Compound & Symmetry & Case & Theory & Remark & Result & observed \\
\hline
monoclinic AmI$_2$ (americium(II) iodide) & #14 & - & PBEsol+U+SOC & - & largest atomic spin magnetic moment 6.839 Bohr magnetons; max. abs. orbital moment on a single atom 0.150 Bohr magnetons & - \\
tetragonal Co$_3$CrV$_4$ & #123 & - & GGA-PBEsol & - & V/N 11.7 Å3/atom & - \\
hexagonal C$_3$Nb$_4$Zr & #194 & - & r²SCAN & - & E$_f$ -0.59 eV atom⁻¹ & - \\
SnSe & Imm2 & - & rev-vdW-DF2 & doubtful & unit cell dimension b 6.043 Å & - \\
cubic Ir$_3$Sn$_7$ & #229 & - & GGA-PBEsol & - & V/N 20.7 Å3/atom & volume = 20.45 Å³/atom (diffraction) \\
AgInGeS4 & I-4 & - & B1WC & - & calculated E$_g$ (direct) 2.799 eV & - \\
orthorhombic Cu$_7$Pt$_3$ & #38 & - & EAM (force field) & - & lowest optical phonon frequency at Γ (imaginary shown as negative) 78.37 cm⁻¹ & - \\
hexagonal Ge$_3$Hf$_5$ & #193 & ε$_{biax}$ = -1.5% in the (0001) plane & r²SCAN & - & a 7.824 Å; lattice parameter c 5.562 Å; density 12.51 g/cm³; average nearest-neighbor distance 2.707 Å; distance from germanium to the closest atom in its first coordination shell 2.682 Å; distance from germanium to the furthest atom in its first coordination sphere 3.268 Å & unstrained Ge3Hf5 (hexagonal, P63/mcm): a = 7.9 Å \\
Mg4Ta2Pd3Ir3 & P4/mmm & - & r2SCAN+rVV10 & - & E$_f$ -0.51 eV atom⁻¹ & - \\
tetragonal Ge$_2$Mn$_2$NbZr & #99 & - & LDA & - & net magnetization 0.67 μB/atom & - \\
trigonal Zn$_3$N$_2$ (zinc nitride) & #164 & - & r²SCAN & - & V/N 11.0 Å3/atom & - \\
tetragonal BiSbO$_4$ (bismuth antimonate) & #141 & - & WC & - & harmonic average of the effective mass of holes over crystal directions 0.693 m0 & - \\
Pd4CoNiIn6 & I4/mmm & - & SevenNet-0 (machine-learned potential) & - & stiffness matrix element C44 25.54 GPa; ν$_{VRH}$ 0.441; polycrystalline longitudinal sound velocity 3.803 km/s; polycrystalline transverse sound velocity 1.234 km/s; θ$_D$^el 162.4 K & - \\
TaNbW2 & Fm-3m & - & GGA-PBEsol & without LO-TO splitting & maximum zone-center phonon frequency (no LO-TO splitting) 236 cm⁻¹ & - \\
rhombohedral AgAu$_2$In$_2$Pd & #160 & - & MS-B86bl & - & D(E) averaged from about 0.2 eV below to about 0.2 eV above E$_F$ 0.388 states/eV per atom & - \\
orthorhombic HfGeO$_4$ (hafnium germanate) & #65 & - & BEEF-vdW & - & V/N 11.3 Å3/atom & HfGeO4 (I41/a): volume = 10.34 Å³/atom (diffraction) \\
orthorhombic AgMnS$_4$Ti & #74 & ε$_{biax}$ = -1.5% in the (001) plane & HSE06 & - & net magnetization 0.00 μB/atom & - \\
orthorhombic Mn$_3$Sn$_2$ & #62 & (001) plane strained biaxially by -2.25%, remaining dimensions unchanged & mTASK & - & D(E) averaged from about 0.4 eV below to about 0.4 eV above E$_F$ 0.428 states/eV per atom; spin polarisation of the electronic states near the Fermi level -43.99 %; largest atomic spin magnetic moment 3.625 Bohr magnetons & unstrained Mn3Sn2 (Pnma): ordered moment = 2.3 μB (powder, for Mn, neutron diffraction at low temperature) \\
trigonal Cr$_2$N$_4$TaW & #156 & - & r²SCAN & - & D(E) averaged from about 0.4 eV below to about 0.4 eV above E$_F$ 0.497 states/eV per atom & - \\
tetragonal Ag$_2$CaSi$_2$ & #139 & ε$_{biax}$ = -1.2% in the (100) plane & OFR2 & - & D(E) averaged from about 0.2 eV below to about 0.2 eV above E$_F$ 0.278 states/eV per atom & - \\
rhombohedral BiCaFe$_2$O$_6$ & #146 & in the ferromagnetic phase & MS-B86bl & - & net magnetization 0.83 μB/atom & - \\
trigonal AlAsGaP & #156 & ε$_{biax}$ = +1.5% in the (0001) plane & GGA-PBEsol & - & average electron effective mass 0.09 m0 & - \\
KNp2S6 & Immm & - & GGA-PBEsol & - & D(E) averaged from about 0.2 eV below to about 0.2 eV above E$_F$ 1.355 states/eV per atom; spin polarisation of the electronic states near the Fermi level 99.93 %; largest atomic spin magnetic moment 3.479 Bohr magnetons & - \\
inverse spinel magnesium ferrite & #74 & - & vdW-DF-cx & doubtful: it includes the strain energy of another functional's geometry & E$_f$ -1.89 eV atom⁻¹ & MgFe2O4 (magnesioferrite, Fd-3m): formation enthalpy = -1441.5 kJ/mol, or -2.1343 eV/atom (298.15 K) \\
monoclinic As$_2$Bi$_3$SbY$_6$ & #12 & P = 3 GPa & vdW-DF2 & - & D(E) averaged from about 0.4 eV below to about 0.4 eV above E$_F$ 0.159 states/eV per atom & - \\
tetragonal AlGaTe$_2$ & #140 & - & GGA-PBEsol & - & E$_f$ -0.28 eV atom⁻¹ & - \\
monoclinic AlNi$_6$Tl$_3$Y$_2$ & #12 & ε$_{biax}$ = +2% in the (100) plane & r²SCAN & - & calculated energy band gap 0.00 eV & - \\
orthorhombic GeO$_4$Si & #65 & - & GW (G0W0@HSE06) & - & calculated E$_g$ (direct) 6.665 eV & - \\
rhombohedral Al$_4$Fe$_2$Mn & #166 & - & PBEsol+DMFT & - & maximum long-time d-shell magnetic moment in the paramagnetic phase 2.935 Bohr magnetons; max. instantaneous d moment 3.193 Bohr magnetons & - \\
Fe4Co2PtNi3 & Amm2 & at 3 GPa & GGA-PBEsol & - & D(E) averaged from about 0.2 eV below to about 0.2 eV above E$_F$ 0.805 states/eV per atom; spin polarisation of the electronic states near the Fermi level -36.34 %; largest atomic spin magnetic moment 2.684 Bohr magnetons & - \\
trigonal LaO$_6$Rh$_2$ & #162 & - & WC & - & D(E) averaged from about 0.2 eV below to about 0.2 eV above E$_F$ 0.508 states/eV per atom; spin polarisation of the electronic states near the Fermi level -6.61 %; largest atomic spin magnetic moment 0.731 Bohr magnetons & - \\
monoclinic NbW$_5$ & #12 & - & HSE12s & - & calculated energy band gap 0.00 eV & - \\